First-principles data

compound	symmetry	case	functional	remark	result	experiment
Zn4Bi2IBr	I-4	-	LDA	-	formation energy -0.16 eV per atom	-
ordered InSe0.75S0.25	R3m	under uniaxial strain of +1% in the [11-20] direction	RS-DDH	-	calculated band gap 1.22 eV	-
Cu2In3	P-3m1	-	r2SCAN	-	formation energy 0.01 eV per atom	-
In2Al	I4/mcm	-	HSEsol	-	density of states within about 0.2 eV of the Fermi level 0.366 states/eV per atom	-
CaPd2Ge2	I4/mmm	-	r2SCAN-L	-	formation energy -0.67 eV per atom	-
B5PAsSb3	R3m	+1.5% biaxial strain in the (10-10) plane, other dimensions held	r2SCAN	without LO-TO splitting	highest zone-center phonon frequency 723 cm⁻¹	-
In2Si	C2/m	-	LDA	doubtful: it includes the strain energy of another functional's geometry	formation energy 0.19 eV per atom	-
Mg2ZnNi	P4/mmm	-	PET-OMat-S (machine-learned potential)	-	volume 15.7 Å³ per atom	-
CoC2N2SeS	Cm	-	r2SCAN	-	net magnetic moment 0.43 μB per atom	-
BaS2	Immm	+3.6% (010) biaxial strain, out-of-plane dimension fixed	PBEsol	-	lowest optical phonon at the zone centre (negative if imaginary) 88.55 cm⁻¹	-
Ba2CaAu	Amm2	-	r2SCAN	-	formation energy -0.36 eV per atom	-
SrCuSeF	P4/nmm	under uniaxial strain of +2% in the [110] direction	PBEsol	-	volume 17.7 Å³ per atom	unstrained SrCuSeF (P4/nmm): volume 18.25 Å³/atom (diffraction)
LiGeN	P6_3mc	-	HSE06	-	calculated band gap 2.23 eV	-
Y4In3GaSe2	Pm	under uniaxial strain of +2.4% in the [010] direction	WC	-	density of states within about 0.2 eV of the Fermi level 0.244 states/eV per atom	-
CaSn2Se3	P-3m1	-	HSE06	-	calculated smallest direct gap 0.721 eV	-
Sr2Au3Ge	R-3m	-	MACE-MPA-0 (machine-learned potential)	-	bulk modulus 50 GPa	-
CrFe2ScN	P4/mmm	-	PET-OMat-S (machine-learned potential)	-	formation energy -0.24 eV per atom	-
In2GaP2Sb	P3m1	-	PBEsol	-	volume 26.5 Å³ per atom	-
Cd2Mg3S2Te3	R3m	(0001) plane strained biaxially by +2%	PBEsol	-	lowest optical phonon at the zone centre (negative if imaginary) 23.16 cm⁻¹	-
AgInSb2	Pmm2	-	PBEsol	-	formation energy 0.14 eV per atom	-
TiNb2C2	Immm	-	r2SCAN+rVV10	-	density of states within about 0.2 eV of the Fermi level 0.451 states/eV per atom	-
Mg2SiO4	P-3m1	-	PBEsol	without LO-TO splitting	highest zone-center phonon frequency 957 cm⁻¹	Mg2SiO4 (spinel, Fd-3m): highest zone-centre phonon 837 cm⁻¹ (powder, micro-Raman)
Sr2Ru4Si3Ge	Amm2	under an applied pressure of 7.5 GPa	r2SCAN	-	longest distance from Ru to its first shell of neighbours 2.425 Å; change in volume -7.418 %	-
MgYCu2	P4/mmm	fixed MgScCu2 cell	PBEsol	-	density of states within about 0.2 eV of the Fermi level 0.526 states/eV per atom; mean Fermi velocity 5.735 10⁵ m/s; Drude plasma energy (mean over directions) 5.899 eV; Drude plasma energy (in the basal plane) 5.818 eV; Drude plasma energy (along c) 6.058 eV; resistivity times mean free path, ρλ (mean over directions) 9.886 10⁻¹⁶ Ω m²	-